Q: What does r²SCAN+rVV10 give for BaHgUBr6 [P-31c, trigonal]?
A: The mean atomic volume is 41.5 Å³ per atom.

Q: What does r²SCAN give for Al3Pu(BO3)4 [C2, monoclinic]?
A: The mean atomic volume is 9.2 Å³ per atom.

Task: estimate the r²SCAN+rVV10 result for CsFeTiSe3 [P21/m, monoclinic].
Answer: mean atomic volume 25.9 Å³ per atom

Q: What does r²SCAN+U give for CaNiSiO4·H2O [Cc, monoclinic]?
A: The mean atomic volume is 10.6 Å³ per atom.

Task: estimate the r²SCAN+rVV10 result for ammonia [P213, cubic].
Answer: mean atomic volume 7.3 Å³ per atom

Q: What does r²SCAN+rVV10 give for BaCaS2 [P63/mmc]?
A: The mean atomic volume is 27.1 Å³ per atom.

Task: estimate the r²SCAN result for Ba2Pt4CuSn3 [P-4m2, tetragonal].
Answer: mean atomic volume 23.3 Å³ per atom

Task: estimate the r²SCAN result for LaSbP2 [Cm, monoclinic].
Answer: mean atomic volume 24.8 Å³ per atom

Q: What does r²SCAN give for Sc4Au3Al [R-3m, rhombohedral]?
A: The mean atomic volume is 19.4 Å³ per atom.

Task: estimate the r²SCAN result for CuCoS2 [P21/m, monoclinic].
Answer: mean atomic volume 16.0 Å³ per atom

Q: What does r²SCAN+rVV10 give for RbAuP [Cmce, orthorhombic]?
A: The mean atomic volume is 27.6 Å³ per atom.

Q: What does r²SCAN+rVV10 give for C13H12BF2N3 [P-1]?
A: The mean atomic volume is 9.1 Å³ per atom.

Task: estimate the r²SCAN result for Zr2As [P-62m].
Answer: mean atomic volume 19.9 Å³ per atom

Q: What does r²SCAN+U+rVV10 give for FeI3Cl4 [Imm2, orthorhombic]?
A: The mean atomic volume is 36.3 Å³ per atom.

Task: estimate the r²SCAN+rVV10 result for MgTe2F10 [Ibam, orthorhombic].
Answer: mean atomic volume 13.5 Å³ per atom

Task: estimate the r²SCAN+rVV10 result for C16H19N2Sb [P-1, triclinic].
Answer: mean atomic volume 9.1 Å³ per atom

Q: What does r²SCAN give for NiCu9Au2 [P-1, triclinic]?
A: The mean atomic volume is 12.4 Å³ per atom.

Task: estimate the r²SCAN result for Ca8PtAg2 [C2/m].
Answer: mean atomic volume 30.9 Å³ per atom

Q: What does r²SCAN+rVV10 give for Y4GeTe3 [I4/mmm, tetragonal]?
A: The mean atomic volume is 28.2 Å³ per atom.

Task: estimate the r²SCAN result for Zr5GaSn3 [P63/mcm, hexagonal].
Answer: mean atomic volume 21.4 Å³ per atom
When it is measured, the volume is 21.21 Å³/atom (diffraction).

Q: What does r²SCAN+rVV10 give for BaAg2Te2 [P-3m1, trigonal]?
A: The mean atomic volume is 30.8 Å³ per atom.

Q: What does r²SCAN give for VPd5Cu2 [I4/mmm, tetragonal]?
A: The mean atomic volume is 13.9 Å³ per atom.

Q: What does r²SCAN give for CaMg3In9 [C2/m]?
A: The mean atomic volume is 25.4 Å³ per atom.

Task: estimate the r²SCAN result for CaLa5Mg4 [P4/mmm].
Answer: mean atomic volume 33.5 Å³ per atom

Task: estimate the r²SCAN+U result for Na7U5Si4O24 [P-1, triclinic].
Answer: mean atomic volume 13.9 Å³ per atom

Q: What does r²SCAN give for LiMg2TcN4 [Pmn21, orthorhombic]?
A: The mean atomic volume is 12.5 Å³ per atom.

Q: What does r²SCAN+U give for Ba3ZrV2O9 [C2]?
A: The mean atomic volume is 13.3 Å³ per atom.

Q: What does r²SCAN give for ZrRu3Ga2 [P4/mmm, tetragonal]?
A: The mean atomic volume is 14.8 Å³ per atom.

Task: estimate the r²SCAN+rVV10 result for C10H18CuN2O8 [P21/c].
Answer: mean atomic volume 8.7 Å³ per atom

Q: What does r²SCAN give for Sc6InAs2Se3 [C2/m, monoclinic]?
A: The mean atomic volume is 21.3 Å³ per atom.

Task: estimate the r²SCAN result for TaWMo [I4mm, tetragonal].
Answer: mean atomic volume 16.4 Å³ per atom

Q: What does r²SCAN+rVV10 give for C6H18Cl2N18O4Zn [P3, trigonal]?
A: The mean atomic volume is 9.2 Å³ per atom.
Experiment gives it a volume of 9.71 Å³/atom (296 K, diffraction).